First-principles data

We ran HSE12 on the Ba1 La2 Se3(10-10) surface (#164) (3.8 Å thin film) and found that its computed band gap is 0.00 eV.

We ran optB88-vdW on Al4 La1 Rh1 Si2 (#123) and found that its density of states within about 0.4 eV of the Fermi level is 0.297 states/eV per atom.

We ran r²SCAN+rVV10 on KCr3O8 (P-1) and found that its largest spin moment on one atom is 2.371 μB.

We ran MACE-MPA-0 (machine-learned potential) on LaCuO3 (Ama2) and found that its shear modulus (Hill average) is 47.91 GPa, its Young's modulus (Hill average) is 126.9 GPa, its Poisson's ratio (Hill average) is 0.325, its longitudinal speed of sound in a polycrystal is 5.626 km/s, its transverse speed of sound in a polycrystal is 2.868 km/s and its elastic Debye temperature is 394.4 K.

We ran LDA on the (11-20) surface of BaSrPdAl (R3m) (11.0 Å film) and found that its density of states within about 0.2 eV of the Fermi level is 0.892 states/eV per atom.

We ran PBEsol on the Ba1 Cr1 S2(1 0 0) surface (#129) (6.8 Å thin film) and found that its surface energy is 0.67 J/m².

We ran HSE06 on C substituting for Se in α-GeSe (Pnma) (1 in 16) (remark: doubtful: it includes the strain energy of another functional's geometry) and found that its substitution energy is 4.06 eV.

When Co5Ge3 (P63/mcm) is calculated with PBEsol+DMFT, the largest lasting moment of a d shell in the paramagnet is 0.418 μB, the largest instantaneous moment of a d shell is 1.437 μB and the mass enhancement of the quasiparticles is 1.774.

When ordered In0.4Al0.4Ga0.2As0.8Sb0.2 (#44) is calculated with PET-OMat-S+D3(BJ) (machine-learned potential), the shear modulus (Hill average) is 30.92 GPa, the Young's modulus (Hill average) is 79.08 GPa, the highest zone-centre vibration of the computed cell is 355.3 cm⁻¹, the energy of mixing from In2Ga3As4Sb and In2Al3As4Sb in the Imm2 structure is -5.23 meV/atom, the Poisson's ratio (Hill average) is 0.279 and the Vickers hardness (empirical estimate) is 4.669 GPa.

When a sulfur substitutional on selenium (site 3 of 8) in Pt1 Se8 Sn1 Zr2 (#156) (1 out of 32) is calculated with rVV10, the density of states within about 0.4 eV of the Fermi level is 0.183 states/eV per atom.

We ran r2SCAN on a neutral calcium-site vacancy in Ca6 O1 Sn2 (#164) (27 atoms per supercell, pure elements as reference) and found that its defect formation energy is 1.44 eV.

When a neutral Rh vacancy in Nb7Rh (R-3m) (32-atom cell, Nb-rich) is calculated with MACE-MPA-0 (machine-learned potential), the defect formation energy is 2.53 eV.

When Cl3 Rb1 Sr1 (#127) is calculated with HSE06, the energy of formation is -2.41 eV per atom.

When CaZnAsH (R-3m) is calculated with LDA, the computed band gap is 0.64 eV.

We ran MACE-MPA-0 (machine-learned potential) on a neutral niobium antisite on the iron site in Fe2 Nb1 Pd1 (#123) (32 atoms per supercell, pure elements as reference) and found that its defect formation energy is 0.54 eV.

When ordered ScTa0.5Nb0.5O4 (#3) is calculated with r2SCAN, the volume is 11.7 Å³ per atom.

When the Ge1 Te2(1 1 0) surface (#122) (20.5 Å thin film) is calculated with HSEsol+SOC, the computed band gap is 0.28 eV. In experiments on Ge1 Te2 (phase not stated), the optical gap is 0.84 eV (film, annealed at 60 °C, partly crystallised, Tauc plot).

We ran HISS on the orthorhombic perovskite CaVO3(1 0 0) surface (10.6 Å thin film) and found that its largest spin moment on one atom is 1.105 μB.

We ran SCAN on In3 O4 V1 (#44) and found that its mean electron mass is 0.79 electron masses.

We ran PBEsol on a (11-20)-oriented slab of La1 Ni2 Sc1 Si2 (slab thickness of about 8 Å, indexed in the ordered cell, La atoms nearest the surface replaced with Ce) and found that its spin polarisation near the Fermi level is 42.09 %.

We ran r2SCAN on a calcium substitutional on titanium in rutile TiO2 (1 out of 16) (remark: doubtful: the moment doesn't fit the electron count, so bands are partly filled on this k-mesh) and found that its net spin moment of the cell is 0.889 μB and its largest spin moment on one atom is 0.088 μB.

When Au4 Rh1 Y5 (#123) is calculated with BLYP, the density of states within about 0.4 eV of the Fermi level is 0.686 states/eV per atom.

When Bi substituting for Si (next to 1 Co, 7 Sc and 1 Si) in Sc2CoSi2 (C2/m) (12.5% Bi) is calculated with PBEsol, the density of states within about 0.4 eV of the Fermi level is 0.673 states/eV per atom.

When the Co1 Ni2 Ru1(10-10) surface (#166) (6.6 Å thin film) is calculated with PBEsol, the work function is 4.84 eV.

When a titanium substitutional on silicon in Cu1 O3 Si1 (#51) (25% Ti doping) is calculated with CAM-B3LYP (remark: not the ground state), the computed widest gap near the Fermi level is 6.936 eV, the computed gap between filled and empty levels is 6.936 eV, the net spin moment of the cell is 4 μB and the largest spin moment on one atom is 0.776 μB. When undoped Cu1 O3 Si1 (dehydrated dioptase, R-3) is measured, the band gap is 3.52 eV (powder, 300 K, UV-VIS reflectance).

When a neutral selenium-site vacancy (site 4 of 4) in Hf3 S4 Se4 Ta1 (#8) (24 atoms/cell) is calculated with SCAN+rVV10, the density of states within about 0.4 eV of the Fermi level is 0.421 states/eV per atom.

We ran HSE06 on a carbon substitutional on nitrogen (5-fold site) in Mg3 N2 (#194) (1 out of 28) (remark: doubtful: it includes the strain energy of another functional's geometry) and found that its substitution energy is 4.63 eV.

We ran PBEsol on a neutral silicon antisite on the copper site in Cu1 Er1 Si1 (#194) (24 atoms/cell) (remark: doubtful) and found that its net spin moment of the cell is 20.82 μB.

When the Co1 Hf1 Mo1 Ti1(1 1 0) surface (#216) (4.4 Å thin film) is calculated with MS-B86bl, the computed band gap is 0.00 eV.

When an arsenic substitutional on nitrogen in antiperovskite PdCu3N (1 out of 7) is calculated with HSE06 (remark: doubtful: the k-points may have missed a band edge, or a crossing of bands), the density of states within about 0.4 eV of the Fermi level is 0.060 states/eV per atom.

When the L12 VIr3(3 1 1) surface (5.7 Å thin film) is calculated with r2SCAN, the work function is 4.75 eV.

When Al2 Ga1 In2 Pt1 (#115) is calculated with HISS, the density of states within about 0.4 eV of the Fermi level is 0.246 states/eV per atom and the energy of mixing from PtAl4Ga and PtIn4Ga in the P4/mmm structure is 67.09 meV/atom.